Computed values

formula  symmetry  case  functional  computed minimum direct band gap [eV]  measured
trigonal LaLuO$_3$  P3m1  uniaxially strained by +2% along [0001], zero transverse strain  PBE0@PBE  6.873  unstrained LaLuO3 (perovskite, Pnma): optical gap 5.6 eV
WMoS4  -  sheet  PBE  1.721  -
NaCu7O4  C2/m  -  HSE06  2.375  -
rhombohedral O$_3$TlY  R32  -  HSE06  2.656  -
Li2GeS3  Cc  -  HSE06@PBE  3.425  -
tetragonal AlBa$_2$O$_6$Ta  P4/mmm  applied [100]–[001] shear of +5.4%  HSE06@PBE  3.054  -
Cs2Pb2Cl3Br3  P-4m2  -  HSE06@PBE  2.617  CsPbBr1.5Cl1.5 (alloy, Pnma): band gap 2.72 eV
cubic perovskite CsF$_3$Mg  -  under uniaxial strain of +3% in the [111] direction  HSEsol  8.752  -
trigonal Al$_2$GaN$_3$  P3m1  -1% equibiaxial strain in (0001)  GLLB-SC  4.484  Al2GaN3 (alloy, P63mc): band gap 4.87 eV (film, optical transmittance and reflectance)
InF3  Pnma  on the lattice of BiF3  HSE06@PBE  4.975  unstrained InF3 (R-3c): band gap 8.2 eV
In2O3  Pbcn  -  HSE06@PBE  2.405  In2O3 (Ia-3): band gap 2.93 eV (single crystal, photoelectron spectroscopy)
hexagonal CaH$_2$NSc  P$\bar{6}$m2  -  PBE0  2.437  -
monoclinic Mo$_4$S$_4$SeTe$_3$  Pm  -  r2SCAN+D3(BJ)  1.166  -
orthorhombic Hf$_3$O$_8$Zr  Cmmm  under 2.5 GPa  PBE  3.491  -
hexagonal CaHgOS  P6$_3$mc  -  HSE06@PBE  1.769  -
orthorhombic Al$_2$InN$_3$  Immm  fixed GaAl$_2$N$_3$ cell  r2SCAN  4.004  -